Calculated properties

r²SCAN+rVV10 run on orthorhombic Na3VO4 (trisodium vanadate) in Pmn2_1, #31 finished: bulk modulus K = 52 GPa
r2SCAN run on Heusler Ru2MnGa finished: bulk modulus K = 226 GPa
r²SCAN+rVV10 run on Y7Pt2Se2 in Imm2 finished: bulk modulus K = 72 GPa
r²SCAN+U run on 3R-copper(I) aluminate finished: bulk modulus K = 185 GPa; vs observed: bulk modulus = 200 GPa (high-pressure X-ray diffraction)
r2SCAN run on tetragonal KTaF6 (potassium hexafluorotantalate) in P4_2/mcm, #132 finished: bulk modulus K = 22 GPa
r2SCAN run on wadeite (K2ZrSi3O9) finished: bulk modulus K = 69 GPa
r2SCAN run on tetragonal Bi2 Sc3 Te1 in I4/mmm, #139 finished: bulk modulus K = 65 GPa
r2SCAN run on CuCdAlS3 in Cm finished: bulk modulus K = 76 GPa
r2SCAN run on Zr2Co12P7 in P-6 finished: bulk modulus K = 231 GPa
r²SCAN+rVV10 run on hexagonal Ga1 Na3 P4 Sr3 in P6_3mc, #186 finished: bulk modulus K = 42 GPa
r²SCAN+U+rVV10 run on LiCuO in I4/mmm finished: bulk modulus K = 83 GPa
r²SCAN+rVV10 run on Fe5B2 in Cmmm finished: bulk modulus K = 214 GPa
r²SCAN+rVV10 run on rhombohedral MgAl2S4 (magnesium thioaluminate) in R-3m, #166 finished: bulk modulus K = 43 GPa
r²SCAN+rVV10 run on tetragonal Cd1 Cu2 Se4 Si1 in I-42m, #121 finished: bulk modulus K = 71 GPa
r2SCAN run on monoclinic C2 Fe17 Tb2 in C2/m, #12 finished: bulk modulus K = 148 GPa
r²SCAN+rVV10 run on Sc3ZrCu2 in Fd-3m finished: bulk modulus K = 92 GPa
r2SCAN run on WSi in P213 finished: bulk modulus K = 249 GPa
PBEsol run on trigonal C1 In1 Nb1 V1 in P-3m1, #164 finished: bulk modulus K = 163 GPa
r2SCAN run on tetragonal Hf3 Si1 in P4_2/n, #86 finished: bulk modulus K = 133 GPa
r2SCAN run on orthorhombic Ba2 Ga2 O5 in Pbca, #61 finished: bulk modulus K = 78 GPa
r2SCAN run on ThTl3 in Pm-3m finished: bulk modulus K = 66 GPa
r2SCAN run on monoclinic Al1 O5 Ru1 Sr1 in C2/c, #15 finished: bulk modulus K = 129 GPa
r²SCAN+rVV10 run on monoclinic Ag2 Hg1 Se2 in P2_1/c, #14 finished: bulk modulus K = 61 GPa
r2SCAN run on orthorhombic Al1 Ru3 Si2 in Pmma, #51 finished: bulk modulus K = 250 GPa